First-principles data

Task: estimate the RS-DDH result for zircon-type LuVO4 [I41/amd].
Answer: computed largest energy gap near the Fermi level 5.322 eV and computed energy of the lowest unoccupied state relative to the highest occupied state 5.322 eV
When LuVO4 (I41/amd) is measured, the band gap is 3.87 eV (luminescence excitation spectra).

Q: What does r2SCAN+rVV10 give for trigonal InSiTe3 [P-31m]?
A: The computed largest energy gap near the Fermi level is 0.652 eV and the computed energy of the lowest unoccupied state relative to the highest occupied state is 0.652 eV.

Task: estimate the TASK result for the N_O defect in cubic HoOH [F-43m] (x_N = 25%).
Answer: computed largest energy gap near the Fermi level 1.278 eV and computed energy of the lowest unoccupied state relative to the highest occupied state 0.000 eV

Q: What does B3PW91 give for triclinic Bi2Se3 [P-1]?
A: The computed largest energy gap near the Fermi level is 1.980 eV and the computed energy of the lowest unoccupied state relative to the highest occupied state is 1.980 eV.
Experiment gives Bi2Se3 (tetradymite, R-3m) a band gap of 0.27 eV (298 K).

Q: What does hybrid DFT (HSE06) give for the Br_F defect in orthorhombic LaSF [Pnma] (substituted fraction x = 1/8)?
A: The computed largest energy gap near the Fermi level is 3.785 eV and the computed energy of the lowest unoccupied state relative to the highest occupied state is 3.785 eV.
When undoped LaSF (tetragonal, PbFCl type, P4/nmm) is measured, the optical gap is 3.0 eV (diffuse reflectance).

Task: estimate the DFT-PBEsol result for the Cd_Al defect (site 2 of 3) in rhombohedral Al3B2P5 [R3m] (substituted fraction x = 1/9).
Answer: computed largest energy gap near the Fermi level 0.259 eV and computed energy of the lowest unoccupied state relative to the highest occupied state 0.000 eV

Q: What does SCAN+rVV10 give for orthorhombic SnGeSi10 [Pmm2]?
A: The computed largest energy gap near the Fermi level is 0.449 eV and the computed energy of the lowest unoccupied state relative to the highest occupied state is 0.449 eV.

Q: What does hybrid DFT (HSE06) give for monoclinic BaSb2P [C2/m]?
A: The computed largest energy gap near the Fermi level is 0.326 eV and the computed energy of the lowest unoccupied state relative to the highest occupied state is 0.326 eV.

Task: estimate the hybrid DFT (HSE06) result for the P_S defect (site 8 of 8) in monoclinic Cd2HgZn5S8 [Cm] (x_P = 12.5%).
Answer: computed largest energy gap near the Fermi level 1.104 eV and computed energy of the lowest unoccupied state relative to the highest occupied state 0.000 eV

Q: What does DFT-PBEsol give for a neutral Cu interstitial in NaO [P63/mmc] (32-atom cell)?
A: The computed largest energy gap near the Fermi level is 1.502 eV and the computed energy of the lowest unoccupied state relative to the highest occupied state is 0.000 eV.

Task: estimate the LC-ωPBE result for monoclinic Na2SrThTe4 [P2/m].
Answer: computed largest energy gap near the Fermi level 6.278 eV and computed energy of the lowest unoccupied state relative to the highest occupied state 6.278 eV

Q: What does DFT-PBEsol give for LiTiNO [Pmmn]?
A: The computed largest energy gap near the Fermi level is 1.065 eV and the computed energy of the lowest unoccupied state relative to the highest occupied state is 1.065 eV.

Q: What does DFT (r2SCAN) give for the neutral V_O defect (site 8 of 9) in trigonal La5LuO9 [P3m1] (periodic cell with 45 atoms)?
A: The computed largest energy gap near the Fermi level is 3.525 eV and the computed energy of the lowest unoccupied state relative to the highest occupied state is 0.336 eV.

Task: estimate the DSH result for the S_O defect in 3R-CuGaO2 (x_S = 3.12%).
Answer: computed largest energy gap near the Fermi level 3.211 eV and computed energy of the lowest unoccupied state relative to the highest occupied state 3.211 eV
In the lab, undoped CuGaO2 (R-3m) shows a band gap of 2.55 eV (powder, optical absorption).

Task: estimate the DFT (LDA) result for the neutral Au_As defect in rhombohedral Cs3K2AuAs2 [R-3m] (periodic cell with 32 atoms).
Answer: computed largest energy gap near the Fermi level 0.419 eV and computed energy of the lowest unoccupied state relative to the highest occupied state 0.175 eV

Task: estimate the DD-r2SCANH result for the neutral V_O defect (4-fold site) in monoclinic BaPbHgO2Br2 [Cm] (periodic cell with 28 atoms).
Answer: computed largest energy gap near the Fermi level 4.003 eV and computed energy of the lowest unoccupied state relative to the highest occupied state 4.003 eV

Task: estimate the hybrid DFT (HSE06) result for tetragonal SrMoO4.
Answer: computed largest energy gap near the Fermi level 5.257 eV and computed energy of the lowest unoccupied state relative to the highest occupied state 5.257 eV

Q: What does r2SCAN0 give for 2H-Si?
A: The computed largest energy gap near the Fermi level is 1.721 eV and the computed energy of the lowest unoccupied state relative to the highest occupied state is 1.721 eV.
In experiments on it, the band gap is 1.2 eV (4-layer polytype, optical transmission).

Task: estimate the r2SCAN+D3(BJ)-ATM result for a neutral O vacancy (site 6 of 6) in MgCdZn4O6 [Pm] (24-atom cell).
Answer: computed largest energy gap near the Fermi level 1.645 eV and computed energy of the lowest unoccupied state relative to the highest occupied state 1.645 eV

Task: estimate the WC result for the In_Sc defect in cubic Sc4C3 [I-43d] (substituted fraction x = 1/16).
Answer: computed largest energy gap near the Fermi level 0.369 eV and computed energy of the lowest unoccupied state relative to the highest occupied state 0.369 eV

Q: What does hybrid DFT (HSE06) give for monoclinic Bi2Se3O10 [C2/c]?
A: The computed largest energy gap near the Fermi level is 5.001 eV and the computed energy of the lowest unoccupied state relative to the highest occupied state is 5.001 eV.

Task: estimate the GW (G0W0@r2SCAN) result for the Sr_Ba defect (site 1 of 2) in trigonal BaBr2 [P31m] (substituted fraction x = 1/9).
Answer: computed largest energy gap near the Fermi level 5.843 eV and computed energy of the lowest unoccupied state relative to the highest occupied state 5.843 eV

Task: estimate the hybrid DFT (HSE06) result for Sb substituting for Ta in MgTa2O6 [P42/mnm] (1 in 8).
Answer: computed largest energy gap near the Fermi level 4.575 eV and computed energy of the lowest unoccupied state relative to the highest occupied state 4.575 eV
In experiments on undoped MgTa2O6 (P42/mnm), the band gap is 4.28 eV (absorption edge in optical transmission).

Task: estimate the DD-r2SCANH result for hexagonal CuCNS [P63mc].
Answer: computed largest energy gap near the Fermi level 3.811 eV and computed energy of the lowest unoccupied state relative to the highest occupied state 3.811 eV
In the lab, it shows a band gap of 3.6 eV.

Task: estimate the r2SCAN+rVV10 result for the neutral V_B defect in hexagonal BaAlBO3F2 [P63/m] (periodic cell with 48 atoms).
Answer: computed largest energy gap near the Fermi level 5.134 eV and computed energy of the lowest unoccupied state relative to the highest occupied state 0.000 eV
Measurements on undoped BaAlBO3F2 (P-62c) find an optical gap of 7.52 eV (UV absorption edge).

Task: estimate the TASK result for Cl substituting for Se in BaAg2SnS3Se [P1] (1 in 4).
Answer: computed largest energy gap near the Fermi level 1.199 eV and computed energy of the lowest unoccupied state relative to the highest occupied state 0.000 eV

Task: estimate the GW (G0W0@r2SCAN) result for Li2HfF6 [P-31m].
Answer: computed largest energy gap near the Fermi level 12.30 eV and computed energy of the lowest unoccupied state relative to the highest occupied state 12.30 eV

Task: estimate the N12-SX result for the As_O defect (site 1 of 2) in hexagonal BaTiO3 (substituted fraction x = 1/18) (remark: doubtful).
Answer: computed largest energy gap near the Fermi level 1.022 eV, total spin moment ms of the cell 0.333 Bohr magnetons and highest spin moment of any atom 0.113 Bohr magnetons
In experiments on undoped BaTiO3 (tetragonal, P4mm), the band gap is 3.3 eV.

Task: estimate the DD-r2SCANH result for the Fe_Nb defect in wolframite-type ScNbO4 [P2/c] (substituted fraction x = 1/4).
Answer: computed largest energy gap near the Fermi level 2.979 eV, computed energy of the lowest unoccupied state relative to the highest occupied state 2.979 eV, total spin moment ms of the cell 3 Bohr magnetons and highest spin moment of any atom 2.745 Bohr magnetons
Experimentally, ScNbO4 (P2/c) has an optical gap of 4.8 eV (from a fit with excitons, not a Tauc plot, at room temperature, by diffuse reflectance, on a powder).

Q: What does HSE06+SOC give for B1 CdS?
A: The computed largest energy gap near the Fermi level is 1.223 eV and the computed energy of the lowest unoccupied state relative to the highest occupied state is 1.223 eV.
Experimentally, CdS (greenockite, P63mc) has a band gap of 2.4 eV.

Q: What does DFT (r2SCAN) give for InGaAl2O6 [R3m]?
A: The computed largest energy gap near the Fermi level is 3.046 eV and the computed energy of the lowest unoccupied state relative to the highest occupied state is 3.046 eV.

Task: estimate the HISS result for the neutral V_Al defect (site 6 of 6) in trigonal ordered Ga0.25Al0.75As [P3m1] (periodic cell with 64 atoms) (remark: doubtful: the moment doesn't fit the electron count, so bands are partly filled on this k-mesh).
Answer: computed largest energy gap near the Fermi level 1.087 eV, computed energy of the lowest unoccupied state relative to the highest occupied state 0.000 eV, total spin moment ms of the cell 1.5 Bohr magnetons and highest spin moment of any atom 0.367 Bohr magnetons
In experiments on undoped Ga0.25Al0.75As (alloy, F-43m), the band gap is 2.0 eV (300 K, indirect, Schottky barrier photoresponse).